In$_{2}$O$_{3}$ (space group No. 12), at 4 GPa by DFT (r2SCAN) -> hole effective mass (harmonic mean over directions) 1.213 mₑ
Sn$_{3}$P$_{4}$ (space group No. 215) by revTPSS -> formation enthalpy 0.03 eV/atom
Zn$_{2}$Ge$_{3}$ (space group No. 12) by optB86b-vdW -> volume 18.2 Å³ per atom
In$_{3}$Pu (space group No. 221) by DFT (LDA) (remark: not the ground state) -> bulk modulus B 74 GPa
Ba2Ag2Te2Se (space group C2/m) by MACE-MPA-0+D3(BJ) (machine-learned potential) (remark: without LO-TO splitting) -> highest phonon wavenumber at q = 0 (without LO–TO splitting) 160 cm^-1
Ag$_{2}$TeCl$_{6}$ (space group No. 148), +1% biaxial strain in the (11-20) plane, other dimensions held by TASK -> calculated band gap E$_{g}$ 3.12 eV
SnTi$_{3}$ (space group No. 221) by vdW-DF-C09 -> DOS near E$_{F}$ (about ±0.2 eV) 1.433 states/eV per atom, mean Fermi speed 2.022 10⁵ m/s
C$_{16}$H$_{10}$ZnN$_{4}$S$_{4}$ (space group No. 5) by r2SCAN+D3(BJ) -> hole effective mass (harmonic mean over directions) 4.208 mₑ
GaAl3P2As2 (space group C2) by MS2 (remark: doubtful: it includes the strain energy of another functional's geometry) -> energy relative to the Amm2 ordering -0.132 meV atom⁻¹
In5Ga3Te4Se4 (space group P3m1), -1.5% biaxial strain in the (0001) plane by rev-vdW-DF2 -> strain-induced change in total energy 3.225 meV atom⁻¹, ⟨σ$_{∥}$⟩ (tension positive) -1.058 GPa
InAl5PSb5 (space group P3m1) by SCAN (remark: doubtful: the gap is so narrow that the bands may be crossed or inverted) -> calculated band gap E$_{g}$ 0.06 eV
TiZrSe$_{4}$ (space group No. 10), -2% biaxial strain in the (001) plane by HSE06+D3(BJ) -> calculated band gap E$_{g}$ 0.00 eV
Al$_{3}$GaMg$_{2}$O$_{8}$ (space group No. 160), +2.4% biaxial strain in the (10-10) plane, other dimensions held by hybrid DFT (HSE06) -> electron band mass 0.34 mₑ
Al$_{2}$CdO$_{4}$ (space group No. 74), on the lattice of CdFe2O4 by hybrid DFT (HSE06) -> bulk modulus B 125 GPa
RuSc$_{6}$Te$_{2}$ (space group No. 189) by DFT (r2SCAN) -> volume 22.2 Å³ per atom
Al$_{3}$Au$_{8}$CoTi$_{4}$ (space group No. 123), at 8 GPa by hybrid DFT (HSE06) -> magnetic moment per atom 0.36 μB/atom
AgTcF$_{6}$ (space group No. 148) by DFT (PBEsol) (remark: doubtful: the average over energy may be far from the value at the Fermi level itself, and can even change the other way) -> DOS near E$_{F}$ (about ±0.2 eV) 1.731 states/eV per atom
HgIn2PbI3Cl (space group P-1), P1 order with 47% unlike pairs by hybrid DFT (HSE06) -> calculated band gap E$_{g}$ 1.31 eV
TiKCl$_{3}$ (space group No. 194) by AM05 -> DOS near E$_{F}$ (about ±0.2 eV) 0.418 states/eV per atom, degree of spin polarisation around E$_{F}$ 81.87 %, largest single-site spin moment (m$_{max}$) 0.815 μB
CoFeMg$_{6}$C$_{8}$ (space group No. 2) by hybrid DFT (HSE06) (remark: doubtful) -> volume 11.7 Å³ per atom
Pd2NiSn (space group P4/mmm) by PET-OMat-S (machine-learned potential) -> isotropic shear modulus μ (Hill approximation) 58.08 GPa, Young's modulus (Voigt–Reuss–Hill average) 154.4 GPa, c$_{11}$ 206.0 GPa, c$_{12}$ 124.8 GPa, c$_{13}$ 120.7 GPa, c$_{33}$ 209.6 GPa
MgPtNiIn (space group F-43m), at 6 GPa by DFT (r2SCAN) -> volume 15.0 Å³ per atom
Sn$_{2}$Cu$_{3}$Ag$_{3}$ (space group No. 47) by DFT (PBEsol) -> ρ 9.709 g cm⁻³, average nearest-neighbor distance 2.777 Å, lattice parameter along the a axis 3.919 Å, unit cell dimension b 4.060 Å, length of lattice vector c 8.080 Å, avg. NN distance at the Ag site (12 neighbors) 2.845 Å
Ni2SiO4 (space group Fd-3m), -1.5% uniaxial strain along [111], other dimensions held by WC -> largest single-site spin moment (m$_{max}$) 1.559 μB [experiment: Ni2SiO4 (Pnma): ordered moment = 2.08 μB (for Ni, the larger of two sites' moments, at 2 K, by neutron diffraction, on a powder)]